According to PBE+D3(BJ), 1T-TaSe2 [P-3m1, trigonal] has a lowest zone-center optical phonon frequency (negative if imaginary) of 156.4 1/cm.
According to SevenNet-l3i5 (machine-learned potential), MgSnP2 [P3m1, trigonal] has a ΔH_f of -0.28 eV per atom.
At the PBE+D3(BJ) level, VSSe [P-6m2, hexagonal] ((0001) plane strained biaxially by +2%, remaining dimensions unchanged) shows a density of states within about 0.2 eV of the Fermi energy of 0.438 states/eV per atom, a degree of spin polarisation around E_F of -39.38 %, a highest spin moment of any atom of 0.840 μ_B, an elastic strain energy of 7.991 meV atom⁻¹ and a mean in-plane normal stress in the tension-positive convention of 3.799 GPa.
According to WC, Ba2ZrSnO6 [Fm-3m, cubic] (at the lattice parameters of Ba2TiSnO6) has a computed minimum direct energy gap of 4.766 eV. Experiment gives unstrained BaZr0.5Sn0.5O3 (alloy, Pm-3m) a band gap of 4.2 eV (UV-vis diffuse reflectance at room temperature).
According to r²SCAN, ZnTe2O5 [Pbcn] has a lowest zone-center optical phonon frequency (negative if imaginary) of 38.23 1/cm.
At the rev-vdW-DF2 level, RbZn4As3 [P4/mmm, tetragonal] (under uniaxial strain of +1.6% in the [110] direction, other dimensions fixed) shows a computed VBM–CBM gap of 0.00 eV. Experiment gives unstrained RbZn4As3 (P4/mmm) a band gap of 0.58 eV (polycrystal, Arrhenius fit of intrinsic resistivity above 595 K).
According to GGA-PBEsol, a sheet of ZrTiSe4 (strained +1% along both in-plane axes) has a mean distance to the closest neighbouring atom of 2.581 Å, a thickness d from the bottommost to the topmost atom of 3.171 Å, a shortest center-to-vertex distance in the Se coordination polyhedron of 2.565 Å and a distance from Se to its farthest first-shell neighbor of 2.662 Å.
According to PET-OMat-S (machine-learned potential), Nb2Se8I [I422, tetragonal] has a bulk modulus of 15 GPa.
At the LDA level, TaTiCo6 [P4/mmm] (remark: doubtful) shows a ΔH_f of -0.35 eV per atom.
At the PW91 level, delta′-NbN [P63/mmc] shows a cell volume per atom of 10.7 Å³/atom. In experiments on it, the volume is 10.55 Å³/atom (diffraction).
According to MACE-MPA-0 (machine-learned potential), MoCr3Si4 [R3, rhombohedral] has a VRH shear modulus G of 105.0 GPa, an aggregate Young's modulus Y (VRH) of 264.6 GPa, a C11 of 306.3 GPa, a C12 of 109.1 GPa, a C13 of 119.5 GPa and a C33 of 350.9 GPa.
At the GGA-PBEsol level, a sheet of VNi3Te8 (+0.75% biaxial strain in its plane) shows a vacuum work function of 4.55 eV.